Calculated properties

Li3AuB4C4 in P2/m, on the lattice of Li3AgB4C4 | AM05 | calculated E$_{gap}$: 0.00 eV
orthorhombic titanium orthosilicate in Cmmm | GW (G0W0 from PBE) | calculated E$_{gap}$: 2.79 eV
Ba2ZrTiO6 in P4/mmm | r2SCAN | calculated E$_{gap}$: 2.19 eV; vs lab value: Ba2ZrTiO6 (alloy, Pm-3m): band gap = 3.3 eV (diffuse reflectance)
cubic ordered W$_{0.5}$Mo$_{0.5}$O$_{3}$ in Fm$\bar{3}$m, +1.2% (001) biaxial strain | HSE06@PBE (remark: doubtful: the smearing may have much effect on the result) | calculated E$_{gap}$: 1.53 eV